Computed values

Calculations on S1 Se2 Te1 Zn4 [Cm] with Stillinger-Weber (force field) yield a V/N of 23.6 A^3/atom.
Calculations on CdHg4S3Te2 [R3m] with PET-MAD-S 1.6 (machine-learned potential) yield a lowest Γ-point phonon frequency excluding acoustic modes (imaginary reported as negative) of 16.54 cm-1.
When unstrained Ta2O5 (Pmmm) is measured, the volume is 12.73 Å³/atom (diffraction). Calculations on B-Ta2O5 (-1.5% equibiaxial strain in (001)) with PBEsol yield a V/N of 11.7 A^3/atom.
With LDA, we obtain for Al2 Cu1 Zr2 [P4/mbm] (remark: doubtful: it includes the strain energy of another functional's geometry) a ΔHf of -0.36 eV atom⁻¹.